First-principles data

[RS-DDH] Na2LiTlI4 in Cmmm, +0.5% biaxial strain in the (010) plane: calculated band gap = 4.3 eV
[HSE06] Sb2GaP3 in R3, in the In2GaP3 lattice: calculated band gap = 0.0 eV
[GFN1-xTB (tight binding)] TiSnPt3Se10 in P3m1, pressurized to 1.5 GPa: calculated band gap = 0.0 eV
[r2SCAN+rVV10] Ge6S2Se3Te in P2/m: calculated band gap = 0.0 eV
[M06-SX] Ga3Al3TeSe2S3 in P31m: calculated band gap = 2.2 eV
[B3LYP] Mg4ZnS4Te in I-4: calculated band gap = 4.1 eV
[HSE06] TiTa5 in C2/m: calculated band gap = 0.0 eV
[HSE06] Ba3As2O8 in R-3m, on the lattice of Ba3Ta2O8: calculated band gap = 5.7 eV
[optB88-vdW] rock-salt NbC in Fm-3m, +0.75% [111] uniaxial strain: calculated band gap = 0.0 eV [experimental value: unstrained NbC (Fm-3m): band gap = 0 eV (a metal, no gap)]
[MS-PBEl] CaRhCoP2 in I-4m2: calculated band gap = 0.0 eV
[r2SCAN0] SnGeSi4 in I-4m2, -2.25% biaxial (001) strain at constant perpendicular cell length: calculated band gap = 1.5 eV
[SCAN+rVV10] LaRhZnGe2 in I-4m2: calculated band gap = 0.0 eV
[AM05+SOC] Ni3PdC in Pm-3m: calculated band gap = 0.0 eV
[HSE06] Hf2ZrRh in P4/mmm, -0.8% [110] uniaxial strain: calculated band gap = 0.0 eV
[WC] SiC in P3m1, (11-20) plane strained biaxially by +3%: calculated band gap = 1.4 eV [experimental value: unstrained SiC (3C): band gap = 2.3 eV (indirect; same value listed for 0 K and room temperature)]
[PBEsol+DMFT] FeB-type MnB in Pnma, -1% biaxial strain in the (100) plane: calculated band gap = 0.0 eV [experimental value: unstrained MnB (Pnma): band gap = 0 eV (a metal, no gap)]
[AM05] RuPdO2 in R-3m: calculated band gap = 0.0 eV
[HSE06] NiAs-type IrSn, (11-20) plane strained biaxially by +1.5%: calculated band gap = 0.0 eV
[HSE06] Y2AlSi3 in Imm2: calculated band gap = 0.0 eV
[WC] YCo2Ag in P4/mmm, in the ScCo2Ag lattice: calculated band gap = 0.0 eV
[HSE06] Sr2Y in I4/mmm: calculated band gap = 0.0 eV
[HLE17] HfSiO4 in I41/amd, at 15 GPa: calculated band gap = 6.0 eV [experimental value: HfSiO4 (amorphous) at ambient pressure: band gap = 6.0 eV]
[HSE06] BaCu2GeS3Se in P1: calculated band gap = 1.9 eV
[PBEsol] Rb4Na2AsP in P-6m2, in the K4Na2AsP lattice: calculated band gap = 0.4 eV